DFT results

crystal, symmetry, system, method, remark, result, experiment
ScIn3Al4N8, No. 156, -, MACE-MPA-0 (machine-learned potential), -, elastic stiffness c44 53.20 GPa; Poisson's ratio from the Hill-averaged bulk and shear moduli 0.313, -
Zr3Pd3GeSi2, No. 44, -, SevenNet-l3i5 (machine-learned potential), -, volume per atom 19 Å3/atom, -
NbI5, No. 14, -, HSE06+D3(BJ), -, calculated largest gap near EF 1.384 eV; calculated HOMO-LUMO energy gap ΔEHL 1.384 eV, NbI5 (phase not stated): band gap 1.0 eV
Ta8Sn, No. 139, -, MACE-MPA-0 (machine-learned potential), -, volume per atom 19 Å3/atom, -
Cs2SeTe2, No. 36, -, PBEsol, doubtful: the gap is so narrow that the bands may be inverted, conduction-band effective mass 0.25 m_e, -
GdTlTe2, No. 166, "(11-20) face, 8.8 Å film", mBEEF, -, conduction band minimum below the vacuum level 3.8 eV, -
ZrMoN2, No. 62, "(0 1 0) face, 7.6 Å film", HSE06, doubtful: it includes the strain energy of another functional's geometry, surface energy γ 2.4 J/m2, -
Ru2AuAl3, No. 123, "(1 1 0) face, 4.3 Å film", r2SCAN+SOC, -, work function Φ 4.7 eV, -
post-perovskite MgGeO3, Cmcm, "Mo substituting for Ge, 1 in 6", LDA, -, total magnetization of the cell 1.961 μB, -
LaTl5Te4, No. 12, "(1 0 0) face, 9.9 Å film", MACE-MPA-0 (machine-learned potential), -, surface energy γ 0.1 J/m2, -
AuAgIn, No. 129, -, MACE-MPA-0 (machine-learned potential), -, formation enthalpy -0.1 eV/atom, -
Cs2SnBr4I2, No. 139, "neutral Sn vacancy, 36-atom cell, from the pure elements", HSE06, doubtful: it includes the strain energy of another functional's geometry, E_form 3.9 eV, -
CdZnGeO4, No. 63, -, DD-RSH-CAM, -, calculated largest gap near EF 4.687 eV; calculated HOMO-LUMO energy gap ΔEHL 4.687 eV, -
MgZr6Bi2, No. 189, "(10-10) face, 6.7 Å film", LDA, -, work function Φ 3.3 eV, -
PtPd, No. 187, "(11-20) face, 4.1 Å film", HSE06, doubtful, "near-Fermi-level density of states (DOS, window half-width ≈ 0.2 eV) 1.294 states/eV per atom", -
CuCoS2, No. 166, "(11-20) face, 8.3 Å film", r2SCAN+rVV10, -, surface energy γ 1.0 J/m2, -
FeNi3B2, No. 5, "neutral Fe-on-Ni antisite defect (next to 4 B, 1 Fe and 10 Ni), 36-atom cell, from the pure elements", PBEsol, -, E_form 0.2 eV, -
Ni2V2O7, No. 15, -, PBEsol, not the ground state, volume per atom 13 Å3/atom, Ni2V2O7 (P21/c): volume 11.33 Å³/atom (diffraction)
Ca3HfZr2N6, C2/m, -, PET-OMat-S (machine-learned potential), -, volume per atom 13 Å3/atom, -
Ni3GeSi2, -, "film, in (001) orientation,, about 8 Å thick ({101} on the underlying tetragonal axes), with Co for the outermost Ni", HSE06, -, magnetization M 0.3 μB per atom, -
SrRhNiGa2, No. 119, "(1 0 0) face, 8.2 Å film", r2SCAN, -, avg. NN distance rNN 2.520 Å; separation of the film's two opposite outermost atomic planes 6.674 Å; minimum nearest-neighbour distance 2.331 Å, -
Mn4AuC2As, No. 187, -, HSE06, -, "near-Fermi-level density of states (DOS, window half-width ≈ 0.4 eV) 0.353 states/eV per atom; degree of spin polarisation around EF -15.95 %; highest spin magnetic moment among all atomic sites 3.174 μB", -
Ti3Sn, No. 221, -, WC, -, "near-Fermi-level density of states (DOS, window half-width ≈ 0.4 eV) 1.518 states/eV per atom", -
Ti5V3Al2N6, P3m1, -, PBEsol, -, bulk modulus B 220 GPa, -